{"formula": "Sc2ZnSi2 (scandium zinc silicide)", "sg": "P4/mbm", "xc": "DFT (LDA)", "volume [Å³ per atom]": 16.2}
{"formula": "ZnCd2Se3 (zinc cadmium selenide)", "sg": "P3m1", "observed": "ZnCd2Se3 (alloy, P63mc): band gap = 1.99 eV (295 K, photoluminescence)", "xc": "PBEsol+U", "theoretical band gap [eV]": 0.59}
{"formula": "PbO2", "sg": "C2/m", "case": "at 12 GPa", "observed": "PbO2 (P42/mnm) at ambient pressure: highest zone-centre phonon = 653 cm⁻¹ (Raman)", "xc": "DFT-r2SCAN", "remark": "without LO-TO splitting", "top optical phonon [cm⁻¹]": 592}
{"formula": "InGa4N3As2", "sg": "R3m", "xc": "TASK", "density of states within about 0.2 eV of the Fermi level [states/eV per atom]": 0.080}
{"formula": "Li2ZnGeS4", "sg": "I-42m", "case": "lattice fixed to that of Li2ZnGeSe4", "observed": "unstrained Li2ZnGeS4 (β, monoclinic, Pc): band gap = 3.49 eV", "xc": "DD-PBE0", "theoretical smallest direct gap [eV]": 3.318}
{"formula": "Fe2AlSi", "sg": "P4/mmm", "xc": "MACE-MPA-0 (machine-learned potential)", "volume [Å³ per atom]": 10.9}
{"formula": "antifluorite Li2O", "case": "biaxially strained by -3% in the (110) plane", "observed": "unstrained Li2O (Fm-3m): volume = 8.26 Å³/atom (diffraction)", "xc": "DFT-PBEsol", "volume [Å³ per atom]": 7.7}
{"formula": "hexagonal GaN", "case": "uniaxial [1-100] strain of +2.4%", "observed": "unstrained GaN (2H, P63mc): band gap = 3.4 eV", "xc": "DFT-HSE06", "theoretical band gap [eV]": 3.04}
{"formula": "HgZnSe2 (mercury zinc selenide)", "sg": "P3m1", "xc": "PET-OMAD-S (machine-learned potential)", "volume [Å³ per atom]": 25.5}
{"formula": "Sc3Rh2Zn", "sg": "P4/mmm", "xc": "MACE-MPA-0 (machine-learned potential)", "volume [Å³ per atom]": 17.4}
{"formula": "RbRhS2", "sg": "R-3m", "xc": "DFT-PBEsol", "elastic constant C33 [GPa]": 91.81, "elastic constant C44 [GPa]": 37.86, "Poisson's ratio (Hill average)": 0.268, "longitudinal speed of sound in a polycrystal [km/s]": 4.902, "transverse speed of sound in a polycrystal [km/s]": 2.761, "elastic Debye temperature [K]": 334.7}
{"formula": "CuAlSe2 (copper aluminum selenide)", "sg": "P63/mmc", "observed": "CuAlSe2 (I-42d): volume = 21.54 Å³/atom (diffraction)", "xc": "r2SCAN+D3(BJ)-ATM", "volume [Å³ per atom]": 21.7}
{"formula": "ZrNbAl4", "sg": "F-43m", "case": "+1% biaxial strain in the (001) plane", "xc": "optB86b-vdW", "volume [Å³ per atom]": 16.9}
{"formula": "SrCa5Se6", "sg": "C2/m", "xc": "DFT-PBEsol", "volume [Å³ per atom]": 26.0}
{"formula": "Y5B", "sg": "C2/m", "xc": "SevenNet-l3i5 (machine-learned potential)", "volume [Å³ per atom]": 28.0}
{"formula": "InGa2AlSb4 (indium gallium aluminum antimonide)", "sg": "I-4", "xc": "PET-OMat-S+D3(BJ) (machine-learned potential)", "lowest optical phonon at the zone centre (negative if imaginary) [cm⁻¹]": 43.45}
{"formula": "Ge2BiGaTe5", "sg": "Cm", "xc": "DFT-r2SCAN", "energy of formation [eV per atom]": -0.10}
{"formula": "MnRu2As (manganese ruthenium arsenide)", "sg": "Fm-3m", "xc": "DFT-PBEsol", "volume [Å³ per atom]": 13.2}
{"formula": "InGa2AlP4 (indium gallium aluminum phosphide)", "sg": "I-4", "xc": "DD-RSH-CAM", "theoretical band gap [eV]": 2.36}
{"formula": "Mg2ScZrAu2Ag2", "sg": "P-4m2", "xc": "PET-OMat-S (machine-learned potential)", "lowest optical phonon at the zone centre (negative if imaginary) [cm⁻¹]": 34.43}
{"formula": "Ti3Ir2NiZnAl2", "sg": "Amm2", "xc": "MS-B86bl", "density of states within about 0.2 eV of the Fermi level [states/eV per atom]": 0.577}
{"formula": "TlSbCl6", "sg": "C2/m", "xc": "DFT-r2SCAN", "remark": "doubtful", "mean electron mass [electron masses]": 1.38}
{"formula": "Zn2Hg4Se5Te", "sg": "P3m1", "case": "biaxially strained by +3% in the (10-10) plane", "xc": "Stillinger-Weber (force field)", "volume [Å³ per atom]": 27.8}
{"formula": "Ba2SrRuO6 (barium strontium ruthenium oxide)", "sg": "I4/m", "case": "biaxially strained by -1% in the (001) plane", "xc": "r2SCAN+D3(BJ)", "remark": "not the ground state", "net moment [μB per atom]": 0.20}